DFT results

## ordered GeS0.5Se0.5 (Pmc21, No. 26), two-dimensional crystal, 1 monolayer
HSE06@PBE results
theoretical min. direct gap: 1.808 eV
measured: bulk GeS0.5Se0.5 (alloy, Pnma): smallest direct gap 1.38 eV (polarised absorption and photoreflectance)

## aluminum oxychloride (Pmmn, No. 59)
HSE06@PBE results
theoretical min. direct gap: 7.629 eV

## ordered Ge0.75Si0.25 (P3m1, No. 156), (11-20) face, H-passivated thin film, t = 8.0 Å
r2SCAN meta-GGA results
theoretical min. direct gap: 1.928 eV

## 3R-silver indium oxide, (11-20) face, 8.2-Å-thick slab
LAK results
theoretical min. direct gap: 0.879 eV
measured: bulk AgInO2 (3-layer polytype, R-3m): smallest direct gap 3.0 eV (powder, diffuse reflectance)

## ordered MoS1.5Se0.5 (Pm, No. 6), two-dimensional crystal, 2-layer stack
HSE06@PBE results
theoretical min. direct gap: 1.803 eV

## PbCdSSe (R3m, No. 160), (11-20) face, 8.1-Å-thick slab
HSE06@PBE results
theoretical min. direct gap: 2.266 eV

## SO6I2 (C2/c, No. 15), two-dimensional crystal, 2-layer stack
r²SCAN+D4 results
theoretical min. direct gap: 2.439 eV

## Al5P3Sb2 (I-4m2)
HSE06+D3(BJ) results
theoretical min. direct gap: 1.605 eV

## ZrSiC2 (R3m, No. 160)
DFT-LDA results
theoretical min. direct gap: 0.969 eV

## hexagonal zinc selenide, (10-10) face, 3.4-Å-thick slab
HSE06@PBE results
theoretical min. direct gap: 3.296 eV
measured: bulk ZnSe (wurtzite, P63mc): band gap 2.8 eV

## AgNO2 (Imm2), sheet, 3 layers
HSE06@PBE results
theoretical min. direct gap: 2.732 eV

## rock-salt CaSe (Fm-3m), (001) surface, 5.9 Å film
GGA-PBE results
theoretical min. direct gap: 2.465 eV
measured: bulk CaSe (NaCl type, Fm-3m): smallest direct gap 4.9 eV (single crystal, 2 K, direct gap at X point)